Task: estimate the DFT (PBEsol) result for GaAg3 in P-6m2.
Answer: N(E) within ~0.2 eV of EF 0.218 states/eV per atom, Drude plasma energy ħω_p averaged over directions 7.263 eV, intraband plasma frequency ωp (E ∥ ab) 7.082 eV, bare c-axis plasma frequency ωp,c 7.612 eV, ρ × λ (directional average) 11.54 10⁻¹⁶ Ω m² and bulk resistivity × MFP, basal plane 11.33 10⁻¹⁶ Ω m²

Q: What does HSE03 give for LaZn4In in Cmmm?
A: The calculated energy band gap is 0.0 eV.

Task: estimate the r2SCAN+rVV10 result for Ba2NiCuAs2 in P-6m2 (using the Ba2NiAuAs2 cell parameters).
Answer: net spin moment 0.1 μB/atom

Q: What does BLYP give for HfCu4Au in F-43m?
A: The calculated energy band gap is 0.0 eV.

Task: estimate the rev-vdW-DF2 result for Bi2Si2O7 in C2/m (at 12 GPa).
Answer: volume per atom 12 Å³/atom

Task: estimate the r2SCAN meta-GGA result for LiCd2AlSe4 in I-4 (at 2 gigapascals).
Answer: min. optical phonon freq. at Γ (imag. as negative) 48.42 1/cm, average ε∞ 5.445, directionally averaged long-wavelength refractive index 2.333 and refractive index difference ne − no -0.036

Task: estimate the DFT (PBEsol) result for NiCoSe2 in R-3m.
Answer: polycrystalline longitudinal sound velocity 4.401 km s⁻¹, S-wave velocity of the polycrystalline material 1.988 km s⁻¹ and elastic Debye temperature θD 259.5 K

Task: estimate the PET-OMat-S (machine-learned potential) result for HfTiCu4Al2 in P-6m2.
Answer: min. optical phonon freq. at Γ (imag. as negative) 112.0 1/cm

Task: estimate the HSE06 hybrid DFT result for BaSrSn2N4 in I-4.
Answer: calculated energy band gap 2.3 eV

Task: estimate the PBEsol+D3(BJ) result for Rb4ClBr3 in Pm-3m (uniaxial strain ε = -2.4% along [110]).
Answer: E_strained − E_unstrained 0.840 meV/atom and σ_uniaxial (tensile > 0) -0.300 GPa

Q: What does r2SCAN meta-GGA give for TiTaMnNi in F-43m (ε_biax = +1% in the (001) plane, all other strains zero)?
A: The N(E) within ~0.2 eV of EF is 1.113 states/eV per atom, the mean Fermi velocity ⟨vF⟩ is 2.756 10⁵ m/s, the E_strained − E_unstrained is 3.935 meV/atom and the mean in-plane stress (negative in compression) is 4.446 GPa.

Task: estimate the PBEsol+D3 result for BCl3 in P63/m (at 3 gigapascals) (remark: without LO-TO splitting).
Answer: maximum zone-center phonon frequency (no LO-TO splitting) 942 1/cm

Q: What does r2SCAN meta-GGA give for RbK2TaSe4 in I-42m?
A: The formation energy from the elements is -1.3 eV per atom.

Task: estimate the r2SCAN meta-GGA result for HgSn2ZnTe4 in C2/m.
Answer: formation energy from the elements -0.2 eV per atom

Q: What does r2SCAN meta-GGA give for delta′-NbN (uniaxial strain ε = +0.8% along [0001])?
A: The volume per atom is 11 Å³/atom.
Measurements on unstrained NbN (P63/mmc) find a volume of 10.55 Å³/atom (diffraction).

Task: estimate the MACE-MPA-0+D3(BJ) (machine-learned potential) result for InSiTe3 in P-31m (uniaxial strain ε = -0.8% along [1-100]) (remark: without LO-TO splitting).
Answer: maximum zone-center phonon frequency (no LO-TO splitting) 492 1/cm